First-principles data

| crystal | symmetry | case | method | remark | mean atomic volume [A^3/atom] | measured |
|---|---|---|---|---|---|---|
| N$_2$O | Pnma | - | rev-vdW-DF2 | - | 15 | - |
| RuGe | P6$_3$/mmc | started as wurtzite | DFT (PBEsol) | - | 18 | - |
| Ag$_6$PNbS$_8$ | P-4m2 | - | BEEF-vdW | - | 32 | - |
| Ag$_4$WO$_5$ | I4/m | +2% biaxial strain in the (001) plane | PET-OMat-S (machine-learned potential) | - | 15 | - |
| RbAg$_3$Br$_6$ | Cmmm | - | r2SCAN meta-GGA | - | 31 | - |
| ScAsSb | P4/nmm | - | DFT (PBEsol) | - | 22 | - |
| In$_6$Te$_2$Se$_3$S | P3m1 | - | SevenNet-0+D3(BJ) (machine-learned potential) | - | 30 | - |
| Co3PtCu4 | P2/m | -0.8% biaxial strain in the (001) plane | EAM (force field) | - | 12 | - |
| CaCu2GeSe4 | I-4 | - | SCAN | - | 24 | - |
| CsGeSb | P6$_3$mc | - | DFT (PBEsol) | - | 35 | - |
| Mo3WSe8 | R3m | - | MACE-MPA-0+D3(BJ) (machine-learned potential) | - | 20 | - |
| VPd$_5$Te | P4/mmm | -1.5% uniaxial strain along [001] | CHGNet 0.3.0 (machine-learned potential) | - | 17 | - |
| PtPdCo$_6$Si$_4$ | Pm | - | PET-OMat-S (machine-learned potential) | - | 12 | - |
| FeRh$_7$ | I4/mmm | - | PET-OMat-S (machine-learned potential) | - | 14 | - |
| Ag4TeSe5 | I4/m | - | BEEF-vdW | - | 23 | - |
| K$_2$SrPbSi$_2$O$_7$ | P3 | - | vdW-DF3-opt1 | - | 16 | - |
| CS$_2$ | P4$_2$/mnm | - | DFT-LDA | - | 23 | - |
| ZrTaGaC | P-3m1 | - | DFT (PBEsol) | - | 15 | - |
| Cd$_6$S$_2$SeTe$_3$ | P3m1 | +1% uniaxial strain along [0001] | Stillinger-Weber (force field) | - | 30 | - |
| Nb6FeBi2 | P-62m | -1.5% biaxial strain in the (11-20) plane | MACE-MPA-0 (machine-learned potential) | - | 19 | - |
| Cd$_2$HgS$_2$Te | Cm | - | HSE06 hybrid DFT | - | 29 | - |
| ScI$_3$ | P6$_3$/m | started as P63/m | rVV10 | - | 41 | - |
| C$_3$H$_{20}$Cl$_2$N$_2$O$_5$Pt | P-1 | at 1 GPa | r²SCAN+rVV10 | doubtful: the cell isn't fully relaxed | 8 | C3H20Cl2N2O5Pt (P-1) at ambient pressure: volume 9.32 Å³/atom (150 K, diffraction) |
| TiNi$_2$In | P4/mmm | - | PET-OMat-S (machine-learned potential) | - | 15 | - |